{"compound": "AgIn2Pt", "space_group": "#123", "method": "PET-MAD-S 1.6 (machine-learned potential)", "remark": "doubtful: it relaxed to a cell whose proportions differ from the given one's by over 8%", "minimum optical phonon frequency ω_min at the Γ point (imaginary modes negative) [cm⁻¹]": 69.09}
{"compound": "ordered Mg0.2Cd0.8Se", "space_group": "#82", "method": "r2SCAN", "minimum optical phonon frequency ω_min at the Γ point (imaginary modes negative) [cm⁻¹]": 48.92}
{"compound": "CuPtSrZn", "space_group": "#160", "method": "HSE06", "remark": "without LO-TO splitting", "ω_max(Γ) [cm⁻¹]": 209}
{"compound": "MgRu4Zr", "space_group": "#216", "method": "HSE06", "incompressibility [GPa]": 219}
{"compound": "Sr2SnS3", "space_group": "C2/c", "method": "PBEsol", "remark": "doubtful", "conduction-band effective mass [m0]": 0.56}
{"compound": "VPtGa", "space_group": "F-43m", "method": "PET-OMAD-S (machine-learned potential)", "incompressibility [GPa]": 168}
{"compound": "Ba4PoTe3", "space_group": "Pm-3m", "system": "+2.4% biaxial strain in the (001) plane", "method": "HSE06", "computed E_gap [eV]": 2.29}
{"compound": "HfIr", "space_group": "#123", "method": "optB88-vdW", "ΔHf [eV atom⁻¹]": -0.94, "observed": "HfIr (phase not stated): formation enthalpy = -196.1 kJ/mol (crystal structure not reported)"}
{"compound": "4Hb-TaS2", "space_group": "P63/mmc", "system": "+0.5% biaxial strain in the (0001) plane", "method": "HSE06+D3(BJ)", "volume [Å³ per atom]": 18.0, "observed": "unstrained TaS2 (Fmm2): volume = 35.06 Å³/atom (diffraction)"}
{"compound": "TiRu4", "space_group": "I4/m", "method": "PBEsol", "minimum optical phonon frequency ω_min at the Γ point (imaginary modes negative) [cm⁻¹]": 120.0, "ρph(300 K) in the ab plane [μΩ cm]": 39.66, "c-axis resistivity due to electron-phonon scattering at 300 K [μΩ cm]": 32.53, "electron-phonon interaction constant lambda": 1.060, "average distance an electron travels between collisions at 300 K [nm]": 2.259}
{"compound": "ScVO3", "space_group": "R3c", "method": "PBEsol", "mixing enthalpy with respect to R-3c V2O3 and R-3c Sc2O3 [meV/atom]": 49.79, "isotropic Poisson ratio (VRH)": 0.338, "polycrystalline longitudinal sound velocity [km/s]": 8.253, "aggregate shear-wave velocity VS [km/s]": 4.086, "θD from elastic constants [K]": 623.2}
{"compound": "ordered Hf2Zr0.5Ti0.5Sn", "space_group": "#139", "method": "PBEsol", "volume [Å³ per atom]": 20.5}